formula; symmetry; case; method; remark; result; experiment
anti-CdI2-type Ag2O; -; +2% axial strain in the [11-20] direction; PBEsol; -; average volume per atom 13.9 Å^3/atom; unstrained Ag2O (Pn-3m): volume 17.50 Å³/atom (diffraction)
rhombohedral Li6TeO6; R-3, rhombohedral; +2.4% biaxial strain parallel to (0001); GLLB-SC; -; average electron effective mass 0.85 m0; -
trigonal Hg6SSe2Te3; P3m1, trigonal; -; PBE0; doubtful: the k-mesh, or the interpolation on it, may be too coarse; calculated minimum direct band gap 0.543 eV; -
Heusler FeCo2In; Fm-3m; -1% uniaxial strain along [111]; PBEsol; -; calculated bandgap 0.00 eV; -
zinc-blende AlAs; -; -; LDA; -; average volume per atom 22.2 Å^3/atom; volume 22.67 Å³/atom (diffraction)
rhombohedral Hf3Sn3N8; R-3m, rhombohedral; +1% biaxial strain parallel to (11-20); PET-MAD-S 1.6 (machine-learned potential); -; "elastic strain energy 3.356 meV per atom; direction-averaged in-plane stress σ_ip (positive for tension) 4.039 GPa"; -
orthorhombic TiNbO4; Cmmm, orthorhombic; -; rSCAN; -; near-Fermi-level density of states (DOS, window half-width ≈ 0.2 eV) 0.554 states/eV per atom; -
orthorhombic Ti2CoNi3Si6; Amm2, orthorhombic; +3% axial strain in the [001] direction; PBE; -; near-Fermi-level density of states (DOS, window half-width ≈ 0.4 eV) 0.317 states/eV per atom; -
hexagonal ZrN; P63/mmc, hexagonal; +1% axial strain in the [0001] direction; PBEsol; -; average volume per atom 11.8 Å^3/atom; unstrained ZrN (Fm-3m): volume 11.99 Å³/atom (diffraction)
monoclinic W3MoS2Se6; Pm, monoclinic; +3% axial strain in the [010] direction; PBE+D3(BJ); doubtful; average electron effective mass 0.52 m0; -
tetragonal Hg2PbP2; P-4m2, tetragonal; -; PBE; -; average volume per atom 24.1 Å^3/atom; -
rhombohedral AlNi2Cu2; R-3m, rhombohedral; -; PET-OMat-S (machine-learned potential); without LO-TO splitting; highest optical phonon frequency at Γ 368 cm^-1; -
orthorhombic Hf2ZrC3; Immm, orthorhombic; -; LAK; doubtful: it includes the strain energy of another functional's geometry; formation enthalpy -1.02 eV/atom; -
ZrSiSe; P4/nmm; -; MACE-MPA-0 (machine-learned potential); -; "C44 84.93 GPa; Poisson's ratio (Hill) 0.169; aggregate compressional wave velocity V_P 5.860 km/s; S-wave velocity of the polycrystalline material 3.700 km/s; Θ_D (elastic) 457.7 K"; -
monoclinic Hf2Ni2GeSi3; Pm, monoclinic; +1% axial strain in the [100] direction; PBE; -; average volume per atom 16.5 Å^3/atom; -
cubic ScTe; Fm-3m, cubic; in the unit cell of ScSe; AM05; -; calculated bandgap 0.00 eV; -
Sc5AlN6; C2/m; +1% biaxial strain in the (001) plane; PBE; -; "cell parameter a 13.90 Å; b-axis length 3.184 Å; unit cell dimension c 6.272 Å; mass density 4.130 g/cc; mean NN distance 2.209 Å; shortest bond length from N to its first coordination sphere 2.176 Å"; -
tetragonal BaWSb2; I4/mmm, tetragonal; -; PBEsol; -; "mass density 8.485 g/cc; mean NN distance 2.976 Å; cell parameter a 4.171 Å; unit cell dimension c 25.41 Å; W-site bond length averaged over the 8 nearest neighbours 2.857 Å"; -
tetragonal Hf2Au; I4/mmm, tetragonal; -2.25% axial strain in the [100] direction; revTPSS; -; "near-Fermi-level density of states (DOS, window half-width ≈ 0.2 eV) 0.351 states/eV per atom; average band velocity magnitude at E_F 5.214 10⁵ m/s; elastic strain energy 4.670 meV per atom; uniaxial stress σ (positive in tension) -3.569 GPa"; -
H2NiO2; P-3m1; +1.5% biaxial strain in the (0001) plane, other dimensions held; r2SCAN+rVV10; -; calculated bandgap 2.54 eV; H2NiO2 (P-3m1): optical gap 3.7 eV (approximate, p-type, discharged electrode material, optical absorption)
orthorhombic InHgO; Cmme, orthorhombic; -; PBE; -; average volume per atom 23.7 Å^3/atom; -
monoclinic Li2ZrO3; C2/c; -; mBJ; doubtful; directionally averaged hole effective mass (harmonic mean) 1.711 m0; -
tetragonal LaC2; I4/mmm, tetragonal; under 2 GPa pressure; PBE; -; "near-Fermi-level density of states (DOS, window half-width ≈ 0.2 eV) 0.341 states/eV per atom; average band velocity magnitude at E_F 7.228 10⁵ m/s; intraband plasma frequency ω_p (isotropic average) 5.689 eV; Drude plasma frequency for light polarized in the basal plane 5.259 eV; unscreened plasma frequency along c 6.464 eV; directionally averaged resistivity–mean free path product 12.34 10⁻¹⁶ Ω m²"; -
orthorhombic PtCo4Al7; Pmmm, orthorhombic; -; PBEsol; -; calculated bandgap 0.00 eV; -
monoclinic CuAsCl4; C2/m, monoclinic; -; r2SCAN+D3(BJ)-ATM; doubtful; directionally averaged hole effective mass (harmonic mean) 2.410 m0; -
Ga3NPAs; P3m1; -; PBEsol; -; near-Fermi-level density of states (DOS, window half-width ≈ 0.2 eV) 0.094 states/eV per atom; -
Pb2TiHfO6; Amm2; -; r2SCAN; doubtful; average electron effective mass 1.15 m0; -
In5P2As3; R3m; -; r2SCAN+D3(BJ); doubtful: it includes the strain energy of another functional's geometry; formation enthalpy -0.36 eV/atom; -
orthorhombic Sc2AlN3; Immm, orthorhombic; -; PBEsol; -; "mass density 4.275 g/cc; mean NN distance 2.125 Å"; -
orthorhombic BC2N; P2221, orthorhombic; -; PBE; -; average volume per atom 5.9 Å^3/atom; -
trigonal InAlSbAs; P3m1, trigonal; -; PBEsol; -; average volume per atom 28.5 Å^3/atom; -
hexagonal Cu2NiS3; P-6m2, hexagonal; -; PBE; -; formation enthalpy -0.19 eV/atom; -